{"formula": "tellurium dioxide", "sg": "#113", "measured": "TeO2 (P43212): highest zone-centre phonon = 786 cm⁻¹ (single crystal, 85 K, Raman scattering)", "xc": "r2SCAN", "remark": "without LO-TO splitting", "highest phonon wavenumber at q = 0 (without LO–TO splitting) [1/cm]": 790}